Simulation summary

SevenNet-0 (machine-learned potential) gives rhombohedral Mg2ZrSiO6 (R3) a shear modulus (Hill average) of 79.44 GPa, a Young's modulus (Hill average) of 201.1 GPa, an elastic constant C11 of 308.9 GPa, an elastic constant C12 of 133.2 GPa, an elastic constant C13 of 66.93 GPa and an elastic constant C33 of 193.1 GPa. Experimentally, unstrained Ca4Sb2O (I4/mmm) has a volume of 25.53 Å³/atom (diffraction). r2SCAN predicts that anti-Ruddlesden-Popper Ca4Sb2O (I4/mmm) (-2% biaxial strain in the (001) plane) has a volume of 25.0 Å³ per atom. revPBE gives a 2D sheet of NbSe2 (uniaxial strain of +2.4% in the sheet plane, transverse to the shortest primitive vector) a density of states within about 0.2 eV of the Fermi level of 0.941 states/eV per atom, an energy relative to the unstrained cell of 4.518 meV/atom and a uniaxial stress, positive in tension of 1.769 N/m. As measured, unstrained InP (F-43m) has a density of 4.787 g/cm³ (300 K). PBE gives zinc-blende InP (F-43m) (-2% uniaxial strain along [110]) a density of 4.622 g/cm³, a mean distance to the nearest neighbour of 2.566 Å, a shortest distance from In to its first shell of neighbours of 2.566 Å, a longest distance from In to its first shell of neighbours of 2.578 Å and a mean transverse strain of 0.527 %. PBE predicts that cubic AuZn (Fd-3m) (same cell size and shape as LiZn) has a density of states within about 0.2 eV of the Fermi level of 0.231 states/eV per atom and a mean Fermi velocity of 14.59 10⁵ m/s. PET-OMAD-S (machine-learned potential) predicts that natrite (Na2CO3) (+1.5% biaxial strain parallel to (001)) has an energy relative to the unstrained cell of 1.785 meV/atom and a mean in-plane stress, positive in tension of 1.635 GPa. r2SCAN predicts that tetragonal CaTiO3 (P4mm) (same cell size and shape as SrTiO3) (remark: without LO-TO splitting) has a top optical phonon of 636 cm⁻¹. PBEsol gives tetragonal Mg2CdZnO4 (P4mm) an energy of formation of -1.92 eV per atom. r2SCAN gives trigonal TaNbC2 (P3m1) (same cell size and shape as TaNbN2) a density of states at the Fermi level of 0.603 states/eV per atom and a mean Fermi velocity of 4.341 10⁵ m/s. When SrRuO3 (Pnma) is measured, the ordered moment is 1.4 μB (for Ru, neutron powder diffraction). PBEsol predicts that SrRuO3 (Imma) has a density of states within about 0.2 eV of the Fermi level of 0.473 states/eV per atom, a spin polarisation near the Fermi level of -25.63 % and a largest spin moment on one atom of 0.965 μB. PBEsol predicts that hexagonal PdNi3In2 (P-6m2) has an energy of formation of -0.09 eV per atom. r2SCAN predicts that Ca2Au2Pb (P4/mbm) (-1% uniaxial strain along [110]) has a mean transverse strain of 0.324 %. As measured, Sb2WO6 (P-1) has a volume of 14.04 Å³/atom (295 K, diffraction). rSCAN predicts that Sb2WO6 (Aea2) (remark: doubtful: it relaxed to a cell whose proportions differ from the given one's by over 8%) has a volume of 13.9 Å³ per atom. PET-OMAD-S (machine-learned potential) predicts that rhombohedral HgSiN2 (R3m) has a lowest optical phonon at the zone centre (negative if imaginary) of 54.15 cm⁻¹. PET-OMat-S (machine-learned potential) gives rhombohedral Mn2NiAuSb2 (R3m) a lowest optical phonon at the zone centre (negative if imaginary) of 55.12 cm⁻¹. CHGNet 0.3.0 (machine-learned potential) predicts that ThB12 (Fm-3m) (+2.4% biaxial strain in the (111) plane) has an energy relative to the unstrained cell of 7.906 meV/atom and a mean in-plane stress, positive in tension of 6.449 GPa. PBEsol predicts that monoclinic ZnP4 (P21/c) (remark: without LO-TO splitting) has a top optical phonon of 471 cm⁻¹. HSE06@PBE predicts that a 2D sheet of WS2 (uniaxial strain of +0.8% in the sheet plane, transverse to the shortest primitive vector) has a calculated band gap of 2.29 eV. PET-OMAD-S (machine-learned potential) gives trigonal CdHgSe2 (P3m1) a volume of 28.5 Å³ per atom. SevenNet-0 (machine-learned potential) gives orthorhombic Pb3CdSn2Se6 (Cmmm) a volume of 28.3 Å³ per atom. GFN1-xTB (tight binding) predicts that Ge5Si3 (R3m) (-1.5% biaxial strain in the (0001) plane) has a volume of 22.9 Å³ per atom. PBEsol gives hexagonal KCa4AsO3 (P-6m2) (-3% biaxial strain parallel to (10-10)) a hole mass (harmonic mean over directions) of 2.129 m_e. PBE+D3(BJ) predicts that SnGeSe4 (P-3m1) (+1.5% shear strain between [0001] and [1-100]) has a calculated band gap of 0.00 eV. TPSS gives cubic CdSc2O4 (Fd-3m) (remark: doubtful: it includes the strain energy of another functional's geometry) an energy of formation of -2.89 eV per atom. PET-OMat-S (machine-learned potential) predicts that RuCo (R-3m) (remark: not the ground state) has a volume of 12.4 Å³ per atom. rev-vdW-DF2 gives tetragonal BaSrTi2O6 (P4/mmm) (external pressure of 3 GPa) (remark: doubtful) a hole mass (harmonic mean over directions) of 1.135 m_e. PBEsol gives Ga6AlP3As4 (R3m) (-1.5% uniaxial strain along [11-20]) a lattice constant a of 3.935 Å, a lattice constant c of 67.68 Å, a density of 4.645 g/cm³, a mean distance to the nearest neighbour of 2.388 Å, a shortest distance from Ga to its first shell of neighbours of 2.353 Å and a longest distance from Ga to its first shell of neighbours of 2.448 Å. r2SCAN predicts that orthorhombic NaLiMg2F6 (Amm2) (external pressure of 5 GPa) has a hole mass (harmonic mean over directions) of 2.266 m_e. PBEsol predicts that tetragonal SrMnSbF (P4/nmm) (uniaxially strained by -3% along [001]) has a volume of 20.5 Å³ per atom. PBE predicts that hexagonal WMoC2 (P63/mmc) (-1.5% biaxial strain parallel to (0001)) has a density of states within about 0.2 eV of the Fermi level of 0.267 states/eV per atom. r2SCAN predicts that trigonal TiNb2CN2 (P3m1) (uniaxially strained by +2.4% along [11-20]) has a density of states within about 0.2 eV of the Fermi level of 0.453 states/eV per atom, an energy relative to the unstrained cell of 5.788 meV/atom and a uniaxial stress, positive in tension of 7.912 GPa. PBEsol gives trigonal Li2ZrF6 ((0001) in-plane biaxial strain of +1%, no out-of-plane cell relaxation) a lowest optical phonon at the zone centre (negative if imaginary) of 160.8 cm⁻¹, a mean electronic relative permittivity of 2.347, a long-wavelength refractive index (mean over directions) of 1.532 and a birefringence (extraordinary less ordinary index) of 0.010.